Calculated properties

[r2SCAN] In₂AlP₃ (Imm2): crystal density = 4.06 g/cc, energy relative to competing phases = 6 meV per atom, atomisation energy per atom = 3.59 eV/atom
[r2SCAN] LuPt (Pnma): E_f = -1.38 eV/atom [measured: formation enthalpy = -236.8 kJ/mol (298 K, high temperature calorimetry)]
[r2SCAN] Ta₄Ga₂C (P3̄m1): crystal density = 13.23 g/cc, energy relative to competing phases = 179 meV per atom, atomisation energy per atom = 6.77 eV/atom, N(EF) = 0.54 per eV per atom
[PBEsol+DMFT at 600 K with no U on the anions, paramagnetic, from the conductivity under 0.5 eV] Ba₃FeRu₂O₉ (P6₃/mmc), double counting: following, bands: pbesol, kelvin: 600, wavelength: 633: plasma energy from the DMFT conductivity integrated up to 0.5 eV = 2.16 eV
[r2SCAN] YCuSi (P63/mmc): V/N = 18.6 A^3/atom [measured: volume = 18.49 Å³/atom (diffraction)]
[r2SCAN] HfMnGe (P-62m): V/N = 16.5 A^3/atom
[HSE06, with r2SCAN's spin-orbit correction] La2MoO6 (I41/acd): calculated photodiode band gap = 4.00 eV
[r2SCAN] Sc₅Ru (Cmmm): rigidity modulus = 25 GPa, Young's modulus = 67 GPa
[r2SCAN] Ta₈Fe (I4/mmm): E_f = 0.02 eV/atom
[HSE06] Li₂Ti₄O₉ (C2/m): ε(0) = 17.4
[r2SCAN+rVV10] La3ZnSn2 (Pnma): rigidity modulus = 31 GPa, Young's modulus = 77 GPa
[r2SCAN+U] Ca4Al6O13 (I-43m), (321) surface (remark: may be polar): surface energy = 1.50 J m-2